crystal	symmetry	case	functional	remark	bulk modulus K [GPa]	expt.
Cd3STe2	P3m1	-	PBE	-	38	-
Sr2AlVO6	P4/mmm, tetragonal	-	PET-OMat-S (machine-learned potential)	-	160	-
B2 PdCu	Pm-3m, cubic	-	WC	-	171	-
HfZr3O8	Immm, orthorhombic	-	SevenNet-l3i5 (machine-learned potential)	-	199	-
KLaSn2O6	Fm-3m, cubic	-	LDA+U	-	179	-
ZnCdSn2O6	R3, rhombohedral	-	MACE-MPA-0 (machine-learned potential)	-	129	-
K2SnCSiO7	P21/m, monoclinic	-	SevenNet-0 (machine-learned potential)	-	45	-
fluorite-type PtGa2	-	-	PET-OMAD-S (machine-learned potential)	-	124	-
GaAlN2	R3m, rhombohedral	-	PET-OMAD-S (machine-learned potential)	-	142	-
HfTi4N5	R-3m, rhombohedral	-	PET-OMAD-S (machine-learned potential)	-	263	-
Ag3Bi	Pm-3m	-	PBEsol	-	91	-
Cd3Zn3S5Te	P3m1	-	Stillinger-Weber (force field)	-	82	-
In2GaAs3	I-4m2, tetragonal	-	MACE-MPA-0 (machine-learned potential)	-	54	-
AgCu5Al6	Pmmm, orthorhombic	-	MACE-MPA-0 (machine-learned potential)	-	107	-
La2RuAlO6	P4/mmm, tetragonal	-	CHGNet 0.3.0 (machine-learned potential)	-	190	-
SnO2	P42/nmc, tetragonal	-	vdW-DF-cx	doubtful: the cell is unstable against strain in DFT	176	SnO2 (rutile, P42/mnm): bulk modulus = 212.3 GPa
AlB2-type TaB2	P6/mmm	on the lattice of MoB2	PBEsol	-	384	TaB2 (AlB2-type hexagonal, P6/mmm): bulk modulus = 336.3 GPa (powder, equation of state from high-pressure X-ray diffraction)
Ti3Hf3Al2C4	P-3m1, trigonal	-	PET-OMat-S (machine-learned potential)	-	154	-
InNa3O2	Pmmm, orthorhombic	-	SevenNet-0 (machine-learned potential)	-	33	-
wurtzite InAs	P63mc, hexagonal	-	PBE	-	48	InAs (zincblende, F-43m): bulk modulus = 57.9 GPa
Ge7Si	P3m1, trigonal	-	r2SCAN	-	75	-
rock-salt GeC	Fm-3m	-	LDA	-	200	-
rock-salt VN	Fm-3m, cubic	-	PBE	-	318	VN (Fm-3m): bulk modulus = 268 GPa (single crystal, film, Voigt-Reuss-Hill average of measured single-crystal elastic constants)
Ga3BAs4	P-43m, cubic	-	GFN1-xTB (tight binding)	-	69	-
LuB6	Pm-3m, cubic	-	PET-MAD-S 1.6 (machine-learned potential)	-	169	-
LiPd	P-6m2, hexagonal	-	WC	-	92	-
Ti2N2O	Cmc21	-	PBE	-	101	-
Ta2SiGe	Pmm2, orthorhombic	-	PBEsol	-	187	-
CoMnTe2	P-3m1, trigonal	-	PET-OMat-S (machine-learned potential)	-	51	-
Si3Ge5	P-43m, cubic	-	PBEsol	-	78	-
akimotoite (MgSiO3)	R-3, rhombohedral	-	PET-OMat-S (machine-learned potential)	-	188	bulk modulus = 212 GPa (ilmenite, Brillouin scattering)
HfSSe	P3m1, trigonal	-	SevenNet-0+D3(BJ) (machine-learned potential)	-	45	-